Computed values

VAs2 (C2/m); r2SCAN meta-GGA; volume 16.0 Å³/atom
triclinic Na₃TlCeO₅ (P1̄), ISPIN = 1; r2SCAN meta-GGA; volume 13.8 Å³/atom
tetragonal K₃BeF₅ (I4/mcm); r2SCAN+rVV10; volume 14.6 Å³/atom; vs expt.: K3BeF5 (P4/ncc): volume = 15.38 Å³/atom (diffraction)
CsNbO3 (P-1); r2SCAN meta-GGA; volume 18.9 Å³/atom; vs expt.: CsNbO3 (P21/c): volume = 18.67 Å³/atom (diffraction)
orthorhombic RbBi₂CuTeSe₃ (Cmcm); r2SCAN+rVV10; volume 29.2 Å³/atom
GdNiSi2 (Cmcm); r2SCAN+rVV10; volume 16.2 Å³/atom
rhombohedral CsKH₂ (R3̄m); r2SCAN+rVV10; volume 26.4 Å³/atom
tetragonal PbIF (P4/nmm); HSE06 hybrid DFT; volume 29.1 Å³/atom; vs expt.: volume = 26.33 Å³/atom (293 K, diffraction)
rhombohedral KNi₆Sn₆ (R3̄m); r2SCAN+rVV10; volume 20.0 Å³/atom
BaGe(BO3)2 (R-3); DFT (PBE); volume 12.1 Å³/atom
trigonal Si₁₆Sb₈As₃₀Te₉ (P3̄); r2SCAN+rVV10; volume 26.6 Å³/atom
MnTeO4 (I41md); PBE+U; volume 12.3 Å³/atom
Al8C3N4 (R-3m); r2SCAN meta-GGA; volume 11.0 Å³/atom; vs expt.: volume = 10.93 Å³/atom (diffraction)
hexagonal Zr₂Mn₄P₃ (P6̄2m); r2SCAN meta-GGA; volume 13.9 Å³/atom
CsVF3 (Pm-3m); r2SCAN+U; volume 15.7 Å³/atom
orthorhombic K₂NaLiO₂ (Ibam); r2SCAN meta-GGA; volume 14.6 Å³/atom
rhombohedral Cs₄IO₆(IO₃)₂ (R3̄m); r2SCAN meta-GGA; volume 20.4 Å³/atom
tetragonal Sr₂FeRuO₆ (I4/m); r2SCAN+U; volume 12.1 Å³/atom
SnF4 (I41md); r2SCAN meta-GGA; volume 13.4 Å³/atom; vs expt.: SnF4 (I4/mmm): volume = 13.01 Å³/atom (diffraction)
rhombohedral Li₈Ni₁₉O₂₇ (R3m); r2SCAN+U; volume 8.8 Å³/atom
SrCdSbAs (Pnma); r2SCAN meta-GGA; volume 27.6 Å³/atom
tetragonal Sr₅In₃ (I4/mcm); r2SCAN+rVV10; volume 39.0 Å³/atom; vs expt.: volume = 39.25 Å³/atom (diffraction)
tetragonal Rb₃SiF₇ (P4/mbm); PBE0; volume 17.1 Å³/atom; vs expt.: volume = 16.77 Å³/atom (diffraction)
Na2GeSe3 (P21/c); r2SCAN+rVV10; volume 25.9 Å³/atom
monoclinic Mg₂Cu₂ZnSi (C2/m); r2SCAN meta-GGA; volume 14.5 Å³/atom
hexagonal Zr₅InPb₃ (P6₃/mcm); r2SCAN meta-GGA; volume 22.9 Å³/atom
Na2Li4S3 (P4/nmm); r2SCAN+rVV10; volume 16.5 Å³/atom
NaGaSn2S6 (I-42d); r2SCAN meta-GGA; volume 27.3 Å³/atom
CoGaN2 (I-42d); r2SCAN meta-GGA; volume 11.0 Å³/atom
OsAsSe (P213); DFT (PBE); volume 18.3 Å³/atom
orthorhombic CsAlSeI₂ (Immm); DFT (PBE); volume 46.7 Å³/atom
trigonal PdSn₂Bi (P3̄m1); r2SCAN meta-GGA; volume 25.9 Å³/atom